Computed values

Calculations on hexagonal Zr2CdC (space group P63/mmc) with r2SCAN yield a magnetic moment per atom of 0.00 μB per atom.
Calculations on tetragonal (NH4)8(TeBr5F)(TeBr6)3 (space group P4mm) with HSE06+D3 yield a ΔH_f of -0.58 eV per atom.
With the study of a defect (r2SCAN, against HSE06's band edges), we obtain for gold at the magnesium position in hexagonal Mg8ZnN6 (space group P63/mcm) a ΔE_f of the defect at midgap under optimal growth conditions for its formation of 3.06 eV.
With G₀W₀@r2SCAN (with r2SCAN's spin-orbit coupling added), we obtain for rhombohedral Sn2O3 (space group R-3) a smallest direct bandgap in single-shot GW (G₀W₀) with spin–orbit effects of 4.28 eV and a theoretical G0W0+SOC direct–fundamental gap difference of 0.00 eV.
With r2SCAN, we obtain for the (010) surface of orthorhombic BiCuS (space group Pnma) a surface energy σ of 0.35 J/m².
Calculations on orthorhombic TaRh6In5 (space group Cmmm) with r2SCAN yield a spin polarization of the current (negative for minority spin) of 0.00 %, a minimum directional plasma frequency of 2.42 eV, a largest principal value of the plasma frequency tensor of 5.33 eV, a ρλ product of 18.2 10⁻¹⁶ Ω m², a resistivity times electron mean free path along the axis where the product is smallest of 9.9 10⁻¹⁶ Ω m² and a product of bulk resistivity and mean free path along the least favourable axis of 41.5 10⁻¹⁶ Ω m².
Calculations on the (10-14) surface of rhombohedral TiTaC2 (space group R-3m) with r2SCAN (remark: on (10−14), N next to Ta, H to C and Ta) yield a r2SCAN NH3* dissociation barrier of 1.12 eV, a dissociative adsorption barrier of gas-phase NH3 (r2SCAN) of 0.27 eV and a TS energy for NH3 bond scission calculated with the r2SCAN meta-GGA of 0.271 eV.
Calculations on tetragonal ZrNbN (space group P4/nmm) with r2SCAN, quasi-harmonic to first order yield an average linear CTE at 300 K (r2SCAN) of 5.5 10⁻⁶/K, an average linear thermal expansion coefficient from 300 to 1000 K calculated with r2SCAN of 6.2 10⁻⁶/K, an average Grüneisen parameter at 300 K (r2SCAN) of 1.37 and an α_V B_T (300 K, r²SCAN) of 3.35 MPa/K.
Calculations on the (210) surface of MnFeGa (space group Pnma) with r2SCAN yield an E_ads(H) from r2SCAN of -0.713 eV.
With r2SCAN, we obtain for the (100) surface of orthorhombic Cs2HfO3 (space group Cmcm) a surface energy σ of 0.34 J/m².
Calculations on tetragonal Y4ZrN5 (space group I4/m) with r2SCAN+rVV10 yield a magnetic moment per atom of 0.00 μB per atom.
Calculations on monoclinic Lu2WO6 (space group P2/c) with HSE06 yield a theoretical band-gap energy of 4.74 eV.
Calculations on Ba2YInTe5 (space group Cmc21) with DD-r2SCANH with spin-orbit coupling yield a theoretical band-gap energy of 1.43 eV. Experimentally, it has a band gap of 1.36 eV (powder, diffuse reflectance).
With r2SCAN, we obtain for Ba2NiSn6 (space group Amm2) a ΔH_f of -0.41 eV per atom.
With the study of a defect in HSE06 (with r2SCAN+rVV10's lattice and size correction), we obtain for a tellurium vacancy in rhombohedral HgCdTeSe (space group R3m) a HSE06 donor charge transition level below the conduction band minimum of 0.08 eV and a deepest defect level from the nearest band edge (HSE06) of 0.08 eV.
Calculations on monoclinic Na6GaAs3 (space group P21/c) with r2SCAN+rVV10 yield a ρ of 3.15 g/cc, a ΔE vs. competing phases of 50 meV atom⁻¹ and a cohesive energy per atom of 2.43 eV per atom.
With r2SCAN with the RPA's correction, we obtain for NiAs-type PtSn (space group P63/mmc) a mean formation energy of a set of vacancies (RPA-corrected) of 1.66 eV.
With LDA, we obtain for the (010) surface of SrMg5Ge2 (space group Immm) a work function Φ of 3.23 eV.
With r2SCAN+rVV10, we obtain for rhombohedral Na2Mg3I8 (space group R-3m) a shear modulus G of 7 GPa and a Young's modulus of elasticity of 19 GPa.
Calculations on monoclinic V8NH2 (space group C2/m) with r2SCAN yield a shear modulus G of 68 GPa and a Young's modulus of elasticity of 183 GPa.
Calculations on orthorhombic TaWTe4 (space group Pmn21) with r2SCAN+D4 yield a ρ of 9.21 g/cc, a ΔE vs. competing phases of 11 meV atom⁻¹ and an electronic DOS g(E_F) of 0.38 per eV per atom.
Calculations on the (041) surface of orthorhombic MnFe2Ge3 (space group Cmmm) with r2SCAN yield a work function Φ of 4.50 eV.
With a search for surface states (r2SCAN), we obtain for monoclinic Ga2Ti2O7 (space group P21/c) a theoretical E_g(surface) of 3.16 eV.
Calculations on the (001) surface of orthorhombic SrCaGe (space group Pnma) with the study of adsorption in HSE06 (starting from r2SCAN+rVV10's structures) (remark: at this coverage) yield a HSE06 adsorption energy of O of -1.20 eV and a difference in adsorption energies (O minus S) at the HSE06 level of 1.11 eV.